DFT results

When a (100) film of PdNi5 (about 8 Å thick ({110} on the underlying cubic axes), with Mn for the outermost Ni) is calculated with r2SCAN meta-GGA, the D(E) averaged from about 0.2 eV below to about 0.2 eV above EF is 0.688 states/eV per atom, the DOS spin polarization near EF is -50.14 % and the largest local spin magnetic moment μ_spin is 3.908 Bohr magnetons.
When L10 PtNi (space group P4/mmm, no. 123) is calculated with DFT (PBE), the D(E) averaged from about 0.2 eV below to about 0.2 eV above EF is 1.468 states/eV per atom, the DOS spin polarization near EF is -52.77 % and the largest local spin magnetic moment μ_spin is 0.705 Bohr magnetons. In experiments on Ni0.5Pt0.5 (alloy, Fm-3m), the ordered moment is 0.28 μB (for Ni, magnetic diffuse neutron scattering).
When a (0001) film of Ti (about 12 Å thick, with Ta for the outermost Ti) is calculated with DFT (PBEsol), the D(E) averaged from about 0.2 eV below to about 0.2 eV above EF is 1.628 states/eV per atom.
We ran DFT (PBE) on the (100) surface plane of monoclinic Ti₂Zr₃N₅ (space group C2/m, no. 12) (14.2 Å film) and found that its D(E) averaged from about 0.2 eV below to about 0.2 eV above EF is 0.478 states/eV per atom.
We ran DFT (PBE) on the (010) surface plane of orthorhombic MoW₂ (space group Fmmm, no. 69) (6.7 Å film) and found that its D(E) averaged from about 0.2 eV below to about 0.2 eV above EF is 0.881 states/eV per atom.
We ran DFT-LDA on orthorhombic NiCoB₂ (space group Amm2, no. 38) and found that its D(E) averaged from about 0.2 eV below to about 0.2 eV above EF is 0.531 states/eV per atom and its average Fermi velocity is 3.193 10⁵ m/s.
We ran vdW-DF-C09 on 1T-PtSSe (remark: doubtful) and found that its D(E) averaged from about 0.2 eV below to about 0.2 eV above EF is 0.163 states/eV per atom.
We ran DFT (PBE) on the (100) surface of PtBi2 (space group I4/mmm) (8.5 Å film) and found that its D(E) averaged from about 0.2 eV below to about 0.2 eV above EF is 0.480 states/eV per atom.
When monoclinic RhMnP₄ (space group P2/m, no. 10) is calculated with PBE+rVV10L, the D(E) averaged from about 0.2 eV below to about 0.2 eV above EF is 0.292 states/eV per atom, the DOS spin polarization near EF is -34.91 % and the largest local spin magnetic moment μ_spin is 0.172 Bohr magnetons.
When the (100) surface plane of TiSi2-type titanium digermanide (3.7 Å film) is calculated with revPBE, the D(E) averaged from about 0.2 eV below to about 0.2 eV above EF is 0.673 states/eV per atom.
We ran rev-vdW-DF2 on the (010) surface plane of orthorhombic MoHf (space group Cmmm, no. 65) (12.3 Å film) and found that its D(E) averaged from about 0.2 eV below to about 0.2 eV above EF is 1.005 states/eV per atom.
We ran PW91 on delta-Ni₂Al₃ (space group P3̄m1, no. 164) and found that its D(E) averaged from about 0.2 eV below to about 0.2 eV above EF is 0.263 states/eV per atom.